DFT results

With HSE06 hybrid DFT, we obtain for Er1 F1 Na1 O4 P1 (C2/m) (remark: 4f levels left out) a calculated min. direct gap of 7.81 eV.
Calculations on H3 Li1 Mg1 (R3c) with r2SCAN meta-GGA yield a calculated min. direct gap of 4.98 eV.
Calculations on rhombohedral Bi₂Te₃ with HSE06 hybrid DFT yield a calculated min. direct gap of 0.86 eV. In experiments on Bi2Te3 (R-3m), the smallest direct gap is 0.18 eV.
With HSE06 hybrid DFT, we obtain for Fe2 Mn3 Se6 (P31m) a calculated min. direct gap of 1.75 eV.
With HSE06 hybrid DFT, we obtain for BaMgSiS4 (Ama2) a calculated min. direct gap of 4.76 eV.
Calculations on C1 Cl1 N3 Sr3 (P3m1) with HSE06 hybrid DFT yield a calculated min. direct gap of 2.30 eV.
With r2SCAN0, we obtain for Al1 K1 O8 Si3 (Pna2₁) a calculated min. direct gap of 8.02 eV, a calculated density of 2.50 g cm⁻³ and a decomposition energy ΔEd (compound minus competing phases) of 10 meV per atom. As measured, Al1 K1 O8 Si3 (K-feldspar) has a density of 2.57 g/cm³ (mineral average).
Calculations on As2 Mg2 Pb1 (P3̄m1) with HSE06 hybrid DFT yield a calculated min. direct gap of 0.88 eV.
Calculations on HgBO2 (C2/c) with HSE06 hybrid DFT yield a calculated min. direct gap of 3.52 eV.
With HSE06 hybrid DFT, we obtain for Al1 F6 Na3 (Fm3̄m) a calculated min. direct gap of 8.33 eV.
With HSE06 hybrid DFT, we obtain for KCaBi (F-43m) a calculated min. direct gap of 1.55 eV.
With HSE06 hybrid DFT, we obtain for Ag2ZrTe3 (C2/m) a calculated min. direct gap of 1.09 eV.
Calculations on F3 K1 (R3̄m) with HSE06 hybrid DFT yield a calculated min. direct gap of 4.32 eV.
Calculations on Bi1 Te3 Y1 (P3m1) with HSE06 hybrid DFT yield a calculated min. direct gap of 1.38 eV.
With HSEsol, we obtain for Mg1 S2 (Pa3̄) a calculated min. direct gap of 3.72 eV, a calculated density of 2.65 g cm⁻³ and a decomposition energy ΔEd (compound minus competing phases) of -10 meV per atom.
With DFT (PBE), we obtain for chalcopyrite CuAlS₂ a calculated min. direct gap of 1.64 eV. As measured, it has a band gap of 3.5 eV (optical absorption and thermoreflectance).
With HSE06 hybrid DFT, we obtain for Ba2SiS4 (P21/m) a calculated min. direct gap of 4.16 eV.
With HSE06 hybrid DFT, we obtain for I6 Mg2 Pb1 (R3̄) a calculated min. direct gap of 4.04 eV.
With HSE06 hybrid DFT, we obtain for Hf1 Na2 O3 (C2/m) a calculated min. direct gap of 6.29 eV, a calculated density of 6.10 g cm⁻³ and a decomposition energy ΔEd (compound minus competing phases) of -97 meV per atom.
Calculations on Ga1 Ir1 S3 (Cmc2₁) with HSE06 hybrid DFT yield a calculated min. direct gap of 2.41 eV.
With HSEsol, we obtain for Ca2 P2 Sr1 (P3̄m1) a calculated min. direct gap of 2.67 eV and a calculated density of 2.74 g cm⁻³.
Calculations on ordered LaI₂.₂₅Br₀.₇₅ (P1) with DFT (PBEsol) yield a calculated min. direct gap of 2.32 eV.
With HSE06 hybrid DFT, we obtain for H2 O2 Sr1 (P3̄m1) a calculated min. direct gap of 5.67 eV.
Calculations on Cs1 O4 Sr1 Ta1 (Cmcm) with HSE06 hybrid DFT yield a calculated min. direct gap of 4.43 eV, a calculated density of 6.71 g cm⁻³ and a decomposition energy ΔEd (compound minus competing phases) of 44 meV per atom.
With HSE06 hybrid DFT, we obtain for Fe1 Sb1 Te1 (P2₁/c) a calculated min. direct gap of 1.07 eV.
With HSE06 hybrid DFT, we obtain for Al1 Bi2 Ga1 O6 (R3) a calculated min. direct gap of 4.27 eV.
With HSE06 hybrid DFT, we obtain for Be1 F4 Sr1 (I4₁/amd) a calculated min. direct gap of 9.86 eV.
Calculations on K1 Sb1 Zn1 (P6̄m2) with HSEsol yield a calculated min. direct gap of 1.32 eV, a calculated density of 4.04 g cm⁻³ and a decomposition energy ΔEd (compound minus competing phases) of 13 meV per atom.
Calculations on Br3 Mo1 Se1 (C2/m) with r2SCAN+rVV10 yield a calculated min. direct gap of 0.89 eV.
Calculations on CaAl2Se4 (I-4) with HSE06 hybrid DFT yield a calculated min. direct gap of 4.04 eV.
Calculations on LiGaAs2O7 (C2) with HSE06 hybrid DFT yield a calculated min. direct gap of 5.13 eV.
With r2SCAN meta-GGA, we obtain for C1 Cl1 N1 Ni1 (Immm) a calculated min. direct gap of 1.35 eV.